First-principles data

Within PBE+D3(BJ), Nb2Re2Se7Te (space group Pm) is found to have a lattice constant a of 5.979 Å, a lattice constant b of 3.293 Å, a lattice constant c of 12.61 Å, a density of 8.287 g/cm³, a mean distance to the nearest neighbour of 2.560 Å and a β of the conventional cell of 90.03 °. tetragonal LaLuAl2O6 (space group P4/mmm) was studied in r²SCAN+D3(BJ)-ATM, where its volume equals 10.2 Å³/atom. trigonal Al3SbAs2 (space group P3m1) ((0001) plane strained biaxially by -4.5%, remaining dimensions unchanged) was studied in DFT (PBE) (remark: doubtful: the gap is so narrow that the bands may be inverted), where its hole mass (harmonic mean over directions) equals 0.249 m_e. orthorhombic cobalt monoboride (space group Pnma) was studied in r2SCAN meta-GGA (remark: doubtful), where its density of states within about 0.2 eV of the Fermi level equals 0.179 states/eV per atom. tetragonal MoTiB2 (space group I41md) (with the lattice vectors of MoMnB2) was studied in DFT (PBE), where its mean distance to the nearest neighbour equals 2.042 Å and its mean distance from the Ti site to its 7 nearest neighbours equals 2.290 Å. Within DFT (PBEsol), zinc-blende ZnS (space group F-43m) is found to have a volume of 19.3 Å³/atom. In experiments on it, the volume is 19.09 Å³/atom (diffraction). La2MnAlO6 (space group P4/mmm) was studied in PET-OMat-S (machine-learned potential), where its lowest optical phonon at the zone centre (negative if imaginary) equals 58.25 cm⁻¹. rhombohedral Ni4AgCuSn2 (space group R-3m) (ε_[0001] = +0.75%, uniaxial) was studied in DFT (PBE), where its density of states within about 0.2 eV of the Fermi level equals 0.587 states/eV per atom, its energy relative to the unstrained cell equals 0.502 meV/atom and its uniaxial stress, positive in tension equals 1.476 GPa. Within DFT (PBE), YAlO3 (space group Imma) is found to have a lowest optical phonon at the zone centre (negative if imaginary) of 111.2 cm⁻¹. Within LAK, tetragonal LiCa2LaTi4O12 (space group I4/mmm) (pressurized to 16 GPa) (remark: doubtful) is found to have a hole mass (harmonic mean over directions) of 1.196 m_e. Within DFT (PBE), a freestanding sheet of WReTe4 is found to have a density of states within about 0.2 eV of the Fermi level of 0.335 states/eV per atom. Within DFT (PBEsol), cubic Pt3Cd7 (space group Im-3m) (with the lattice vectors of Pt3In7) is found to have a density of states within about 0.4 eV of the Fermi level of 0.392 states/eV per atom.